DFT results

| Formula | Space group | Case | Method | Remark | Result | observed |
|---|---|---|---|---|---|---|
| AlGa6As4Sb3 | Cm | neutral Ga-on-As antisite (site 1 of 4), 42-atom cell | r²SCAN | - | average nearest-neighbor outward relaxation at the defect site -0.035 Å; maximum host-atom displacement 0.042 Å | - |
| mitrofanovite Pt3Te4 | R-3m | Ir at the Pt position (next to 3 Pt and 3 Te), 1 in 12 | SevenNet-l3i5 (machine-learned potential) | - | energy of substitution 0.67 eV | - |
| PtMn3 | Pm-3m | (311) surface plane, 6.5 Å film | HSEsol | doubtful: the result may owe much to the strain of another method's geometry | net spin moment 3.24 μB per atom | - |
| Pb3SrO4 | Pm-3m | - | RPA@r2SCAN | - | formation energy -1.54 eV atom⁻¹ | - |
| AuKCl2 | C2/m | (010) surface plane, 14.8 Å film | GGA-PBEsol | - | electron affinity (EA) 2.53 eV | - |
| AlIr2Mo | P4/mmm | - | rev-vdW-DF2 | - | D(E) averaged from about 0.2 eV below to about 0.2 eV above EF 0.310 states/eV per atom; ⟨vF⟩ 6.709 10⁵ m/s | - |
| Al11Cu5 | P4mm | Pt at the Cu position (site 2 of 5), 10% Pt | TASK | - | D(E) averaged from about 0.4 eV below to about 0.4 eV above EF 0.312 states/eV per atom | - |
| PtHfSr2O6 | C2/m | neutral Pt interstitial, 30-atom cell | HSE | - | calculated max. energy gap near EF 2.119 eV; calculated HOMO-LUMO energy gap ΔEHL 2.119 eV | - |
| SnAuSb2 | Cmmm | - | r²SCAN | - | formation energy 0.00 eV atom⁻¹ | - |
| Sn3GaIn12 | P4/mmm | neutral missing In atom (site 3 of 5), 32-atom cell, from the pure elements | r²SCAN | doubtful | formation energy E_f 0.04 eV | - |
| Al6Ag5 | C2/m | Ge at the Al position (next to 2 Ag and 10 Al), 1 in 18 | HSE | - | D(E) averaged from about 0.4 eV below to about 0.4 eV above EF 0.250 states/eV per atom | - |
| Ba3ScZr2O9 | P-3m1 | neutral Ba-on-Zr antisite, 30-atom cell, from the pure elements | MS-B86bl | doubtful: it includes the strain energy of another functional's geometry | formation energy E_f 7.59 eV | - |
| Au4Pd3Y | Immm | (100) surface plane, 4.0 Å film | HSE | - | calculated bandgap 0.00 eV | - |
| perovskite YGaO3 | Pnma | C substituting for O (4-fold site), 1 in 24 | r²SCAN | - | calculated HOMO-LUMO energy gap ΔEHL 1.625 eV | - |
| Sn2Ge7Si3 | Cm | Al at the Sn position (next to 3 Ge and 1 Si), 1 in 6 | HSE | - | calculated HOMO-LUMO energy gap ΔEHL 0.000 eV | - |
| SnCuBa | P-6m2 | neutral missing Ba atom, 24-atom cell, from the pure elements | r²SCAN | - | formation energy E_f 3.70 eV | - |
| Pd3RhAs8 | R-3 | - | r²SCAN | - | formation energy -0.39 eV atom⁻¹ | - |
| Nb2V3Al | R-3m | neutral Al-on-Nb antisite, 24-atom cell | HSE | - | D(E) averaged from about 0.4 eV below to about 0.4 eV above EF 0.728 states/eV per atom | - |
| Cd3Mg3SSe5 | Cm | - | r²SCAN | - | calculated bandgap 2.24 eV | - |
| Cd4Hg2Se5Te | P3m1 | neutral Hg vacancy (site 1 of 2), 48-atom cell | r²SCAN | - | average nearest-neighbor outward relaxation at the defect site -0.218 Å; maximum host-atom displacement 0.303 Å | - |
| Mg2CdHgTe4 | P3m1 | (11-20) surface, 9.2 Å film | GGA-PBEsol | - | electron affinity (EA) 3.82 eV | - |
| Ir2Zr2La | I4/mmm | - | PET-OMAD-S (machine-learned potential) | - | lowest zone-centre optic mode frequency (negative when imaginary) 51.68 cm⁻¹ | - |
| In3ZnAsSe4 | P1 | neutral Se interstitial, 36-atom cell, from the pure elements | HSE | - | formation energy E_f 1.54 eV | - |
| AgAu5Sb | P4/mmm | neutral missing Sb atom, 28-atom cell | GGA-PBEsol | - | D(E) averaged from about 0.4 eV below to about 0.4 eV above EF 0.365 states/eV per atom | - |
| VAgSrO4 | P21/m | neutral missing Sr atom, 28-atom cell | rMS-RPBEl | - | net spin magnetic moment per cell 0.000 μB; largest local magnetic moment (spin contribution) 0.350 μB | - |
| SnAg2La | P63/mmc | Ge at the Sn position, 1 in 8 | MACE-MPA-0 (machine-learned potential) | - | energy of substitution 0.50 eV | - |
| Zn4Au3Ba2Ge | P-4m2 | neutral Au-on-Zn antisite (site 1 of 3), 30-atom cell, from the pure elements | rev-vdW-DF2 | doubtful: it includes the strain energy of another functional's geometry | formation energy E_f 0.00 eV | - |
| RuPt | P4/mmm | (110) surface, 9.5 Å film | vdW-DF3-opt1 | - | surface energy γ 2.81 J/m² | - |
| NbZr3N3 | Cmcm | (001) surface plane, 11.5 Å film | HSE | - | calculated bandgap 0.00 eV | - |
| Rh3In | I4/mmm | - | r²SCAN | - | formation energy -0.21 eV atom⁻¹ | - |
| Al2AuTi3 | P4/mmm | (110) surface plane, 4.0 Å film | GGA-PBEsol | - | surface energy γ 1.86 J/m² | - |
| YNbO4 | P2/c | - | HSE | - | calculated minimum direct band gap 5.315 eV | YNbO4 (monoclinic fergusonite, C2/c): band gap = 4.56 eV (powder, 300 K, diffuse reflectance) |